Simulation summary

Ca4PtO6 in R-3c, rhombohedral, (10-11)-oriented surface, top layer Ca, then O, from the bulk band edges by HSE06 → electron affinity χ 0.84 eV
Ba3Zn6Si4TeO20 in C2/m, (010) surface, ending in Zn over 2 O, from the bulk band edges by HSE06 → electron affinity χ 1.58 eV
KSbS2 in C2/c, monoclinic, (001)-oriented surface, top layer S, then KSb, from the bulk band edges by HSE06 → electron affinity χ 2.89 eV
CuGaGeTe4 in I-4, (100) surface, ending in 2 Te over CuGaGe, from the bulk band edges by r²SCAN+rVV10 → electron affinity χ 4.19 eV
Ba3Si4 in P42/mnm, (100) surface, ending in half a plane of Ba over Si, from the bulk band edges by r²SCAN (remark: The ionisation energy lies outside the usual range, so it may be wrong) → electron affinity χ 1.63 eV
SrAgVO4 in P21/m, (010) surface, ending in O over SrAgVO2, from the bulk band edges by r²SCAN → electron affinity χ 3.61 eV
orthorhombic BaSi2 in Pnma, (010) surface, ending in Si over Ba2Si2, from the bulk band edges by HSE06 → electron affinity χ 2.81 eV [observed: BaSi2 (Pnma): electron affinity 3.2 eV (film)]
Sr3Pt2O6 in C2/c, monoclinic, (010)-oriented surface, top layer Sr2O2, then Sr, from the bulk band edges by HSE06 → electron affinity χ 0.46 eV
CuAlTeSe in Cc, (11-1) surface, ending in Te over Al, Te and Al, from the bulk band edges by HSE06 → electron affinity χ 3.50 eV
double perovskite Ba2YSbO6 in Fm-3m, (111) surface, ending in half a plane of Y over BaO3, from the bulk band edges by HSE06 → electron affinity χ -1.92 eV
rhombohedral CsGeCl3 in R3m, (10-10) surface, ending in Cl over CsGe, from the bulk band edges by r²SCAN+rVV10 → electron affinity χ 3.15 eV
BaAs2 in Pc, monoclinic, (010)-oriented surface, top layer half a layer of Ba, then 2 As, Ba and As, from the bulk band edges by r²SCAN+rVV10 → electron affinity χ 2.55 eV